Simulation summary

When V$_{4}$Pt$_{2}$C$_{3}$ in P$\bar{3}$m1 is calculated with r²SCAN, the net spin moment is 0.00 μ_B/atom.

We ran r²SCAN on In$_{4}$HfRu(BO$_{3}$)$_{6}$ in P$\bar{1}$ and found that its crystal density is 5.86 g/cm^3, its signed distance to the hull of all other phases (positive above) is 64 meV per atom and its energy of cohesion is 6.02 eV/atom.

We ran r²SCAN on NiCu$_{4}$Ge in P4/nmm (remark: the magnetic order is undecided) and found that its largest atomic magnetic moment is 0.27 μB, its magnetization is 0.00 T, its Fermi-level spin polarization magnitude is 0.00 % and its energy of the lowest non-ferromagnetic order relative to the ferromagnetic state is 0.0 meV per magnetic atom.

When orthorhombic CaHfO$_{3}$ is calculated with PBE0, the atomic volume is 12.7 Å³ per atom.

We ran HSE06 on SrCuSF in P4/nmm and found that its calculated band gap E$_{g}$ is 2.89 eV. Experiment gives it a band gap of 3.1 eV.

When Dy$_{5}$Cr(BO$_{3}$)$_{6}$ in P$\bar{3}$ is calculated with r²SCAN (remark: 4f moments left out; the magnetic order is undecided), the net spin moment is 0.10 μ_B/atom.

When Na$_{5}$Ca$_{7}$Co$_{4}$N$_{12}$ in Pm is calculated with r²SCAN, the largest atomic magnetic moment is 1.66 μB, the magnetization is 0.00 T and the energy of the lowest non-ferromagnetic order relative to the ferromagnetic state is -23 meV per magnetic atom.

We ran r²SCAN on RhZnAl$_{2}$ in I4/mmm and found that its E$_{f}$ is -0.55 eV/atom.

When KBa$_{7}$Fe$_{3}$GeS$_{16}$ in Pm is calculated with r²SCAN+rVV10, the E$_{f}$ is -1.54 eV/atom.

When Be$_{4}$CdPo$_{3}$Te$_{2}$ in Imm2 is calculated with r²SCAN, the net spin moment is 0.00 μ_B/atom.

When BaAc$_{2}$Al$_{2}$TiO$_{9}$ in P6$_{3}$/mmc is calculated with r²SCAN, the atomic volume is 12.1 Å³ per atom.

When Nb$_{2}$CoOsSn$_{2}$ in I$\bar{4}$2d is calculated with r²SCAN, the E$_{f}$ is -0.17 eV/atom.